Calculated properties

Y2HfO5 (C2/c) was studied in r²SCAN, where its d_NN(Hf–O) equals 2.08 angstrom and its d_NN(Y–O) equals 2.17 angstrom. Rh2Zn11 (I-43m) was studied in r²SCAN, where its lightness in the CIE L*a*b* color space equals 80, its CIE 1976 a* coordinate equals 0.00, its colour coordinate b* equals 0.00 and its chroma C* equals 0.00. Within r²SCAN+rVV10, Ba6GaI5 (C2/m) is found to have a DOS at the Fermi level of 0.42 per eV per atom. Within r²SCAN, La6RhAl2 (P-62m) is found to have a net magnetic moment μ of 0.00 μB per atom. Within r²SCAN, MnRh2Al8 (Immm) (remark: With all its spins parallel, the crystal lies 19 meV per spin above this order in r2SCAN, which is far more than in the model. So its spins don't follow the model, and none of these values can be relied on) is found to have a mean atomic spin moment of manganese including its induced spin density of 1.99 Bohr magnetons. Within r²SCAN, Pd2Cu5Ag (I4/mmm) is found to have a mean ε2 over 800–2500 nm (interband only, no Drude term) of 16. FeV2O5 (Cmcm) was studied in r²SCAN+U shifted to the HSE06 gap, where its threshold energy for direct absorption of 10 per micrometer equals 1.57 eV and its theoretical maximum power conversion efficiency of a 0.5 μm thick solar cell from direct absorption equals 26.3 %. Within r²SCAN+rVV10, LiTl2SbSe4 (I-4) is found to have an in-plane (ab) hole effective mass of 0.69 m₀ and a c-axis hole mass m_h,c of 1.1 m₀. Within r²SCAN, UN (R-3m) (remark: metallic, and in good metals electrons carry most of the heat) is found to have a ratio of bulk to shear moduli (K/G) of 2.06, a speed of longitudinal sound waves of 4.69 km/s, a S-wave velocity V_S of 2.55 km/s, a v_m of 2.84 km/s, a Debye temperature T_D of 345 K and a minimum lattice thermal conductivity κ_min of 0.90 W/m-K. Experiment gives UN (Fm-3m) a longitudinal speed of sound of 4.802 km/s (polycrystal, ultrasonic pulse-echo), a transverse speed of sound of 2.75 km/s (polycrystal, ultrasonic pulse-echo) and a Debye temperature of 232 K. CoPt3Bi8 (P2/m) was studied in r²SCAN+rVV10, where its small-sphere absorption in water over the 400–700 nm range equals 11 μm²/μm³ and its small-sphere absorption in water over the 700–1350 nm range equals 3.8 μm²/μm³. Within r²SCAN+rVV10, AgP3Se6 (C2) is found to have a principal EFG component V_zz at the Ag site of 3.78 ×10²¹ V/m² and an Ag-site field-gradient asymmetry parameter of 0.38. Within r²SCAN, La3Au2Zn2Si4 (Immm) is found to have a Zn 3d PDOS per atom integrated over occupied states of 9.9, a centre of gravity of the occupied Zn 3d states with respect to the Fermi energy of -7.94 eV, a Si 3p PDOS per atom integrated over occupied states of 3.3 and a centre of gravity of the occupied Si 3p states with respect to the Fermi energy of -3.11 eV. Li2MnSiS4 (Pna2_1) was studied in r²SCAN, where its hole effective mass along the a axis equals 2.4 m₀, its effective hole mass parallel to b equals 14 m₀ and its c-axis hole mass m_h,c equals 20 m₀. Co2HfGe (Cmcm) was studied in r²SCAN, where its E_f equals -0.42 eV per atom. Zr6Rh5Cu (Immm) was studied in r²SCAN, where its principal EFG component V_zz at the Cu site equals 0.20 ×10²¹ V/m², its Cu-site field-gradient asymmetry parameter equals 0.72, its Cu quadrupolar coupling magnitude equals 1.08 MHz and its highest NQR transition frequency for Cu equals 0.587 MHz. Within r²SCAN, TiNbSnC (P63mc) is found to have a d_NN(Ti–C) of 2.13 angstrom, a d_NN(Nb–C) of 2.22 angstrom and a d_NN(Ti–Sn) of 2.95 angstrom.